DFT results

Calculations on Ti2Pt2GeSi (space group R3m) (+1.6% biaxial strain in the (0001) plane, other dimensions held) with optB88-vdW (remark: doubtful: it includes the strain energy of another functional's geometry) yield a strain energy per atom of 8.639 meV/atom.
With PET-MAD-S 1.6 (machine-learned potential), we obtain for Sn2SiGeO8 (space group Immm) (-0.75% biaxial strain in the (001) plane) a cell volume per atom of 10.1 A^3/atom.
With HSE06@PBE, we obtain for MgS (magnesium sulfide) (space group P63mc) a theoretical E_gap of 4.38 eV.
With GGA-PBE, we obtain for HfVCN (space group R3m) (remark: doubtful: it includes the strain energy of another functional's geometry) a formation energy of -0.98 eV atom⁻¹.
With GGA-PBE, we obtain for CrMoN2 (chromium molybdenum nitride) (space group P-3m1) (P-3m1-ordered, unlike-pair fraction 62%) (remark: doubtful) a magnetic moment of 0.06 μB per atom.
Calculations on Be3MgS2Te2 (space group R3m) with GGA-PBE (remark: without LO-TO splitting) yield an ω_max(Γ) of 578 1/cm.
With r²SCAN, we obtain for Co2RhO4 (cobalt rhodium oxide) (space group Cm) a maximum local spin moment of 2.690 μB.
With GGA-PBEsol, we obtain for Cu2O (copper oxide) (space group Pn-3m) (+3% axial strain along [111] at fixed cross-section) a lowest zone-centre optic mode frequency (negative when imaginary) of 64.71 1/cm.
With GGA-PBEsol, we obtain for W2MoO9 (tungsten molybdenum oxide) (space group Cmmm) (-4.5% equibiaxial strain in (010)) (remark: doubtful: the gap is so narrow that the bands may be inverted) a mh* (harmonic average over directions) of 1.805 mₑ.
Calculations on Cd2HgZnTe4 (space group P3m1) with r²SCAN yield a mh* (harmonic average over directions) of 0.159 mₑ.
Calculations on InGa2AlAs4 (space group R3m) (on the lattice of InGa2AlP4) with PBE0+D3(BJ) yield a theoretical E_gap of 1.89 eV.
Calculations on ordered MoSe1.5Te0.5 (space group P3m1) (-0.8% equibiaxial strain in (0001)) with PBEsol0 yield a theoretical smallest valence-to-conduction band gap at the same k-point of 2.396 eV. In experiments on MoSe1.5Te0.5 (alloy, P63/mmc), the optical gap is 1.42 eV (1 layer, photoluminescence peak).
Calculations on GeSb2S4 (space group I-4m2) with DFT-LDA yield a lowest zone-centre optic mode frequency (negative when imaginary) of -158.8 1/cm.
Calculations on TiO2-II (+1.6% axial strain along [001] at fixed cross-section) with Buckingham (force field) yield a strain energy per atom of 2.984 meV/atom and a uniaxial stress (+ tensile, − compressive) of 5.895 GPa.
Calculations on LiZn2InSe4 (lithium zinc indium selenide) (space group I-42m) with PET-OMAD-S (machine-learned potential) yield a cell volume per atom of 23.9 A^3/atom.
With GGA-PBEsol, we obtain for AlBiO4 (space group P3221) a calculated density of 5.415 g/cm³, a mean NN distance of 1.808 Å, an a-axis lattice constant of 5.129 Å, a c of 12.11 Å and an average distance from the Bi site to its 4 nearest neighbors of 2.004 Å.
With r²SCAN+D3(BJ)-ATM, we obtain for ordered Sc0.875In0.125N (space group C2/m) (+1% equibiaxial strain in (010)) a cell volume per atom of 11.6 A^3/atom.
Calculations on In3Al (space group P-6m2) with SCAN (remark: doubtful) yield a Fermi velocity averaged over the Fermi surface of 10.56 10⁵ m/s.
With GGA-PBE, we obtain for TiSiC2 (space group P63mc) (+1.5% uniaxial deformation along [0001]) an a-axis lattice constant of 3.182 Å, a c of 10.88 Å, a calculated density of 3.480 g/cm³, a mean NN distance of 1.949 Å, a d_min(Ti–first shell) of 2.010 Å and a maximum distance from Ti to its first-shell neighbors of 2.110 Å.
With PBE+D3(BJ), we obtain for Mo3ReS8 (molybdenum rhenium sulfide) (space group Imm2) (-1.2% uniaxial deformation along [100]) a cell volume per atom of 17.0 A^3/atom.
Calculations on LuCoF6 (lutetium cobalt fluoride) (space group P42/mcm) with r²SCAN yield a magnetic moment of 0.50 μB per atom.
Calculations on Sr2LaTaN4 (strontium lanthanum tantalum nitride) (space group C2/m) with MACE-MPA-0 (machine-learned potential) (remark: without LO-TO splitting) yield an ω_max(Γ) of 563 1/cm.
With GLLB-SC, we obtain for Cs2NaAlCl6 (cesium sodium aluminum chloride) (space group Fm-3m) (-3% equibiaxial strain in (001)) (remark: doubtful) a mh* (harmonic average over directions) of 1.701 mₑ.
With DFT-LDA, we obtain for intermetallic MnSn2 (space group I4/mcm) a magnetic moment of 0.65 μB per atom.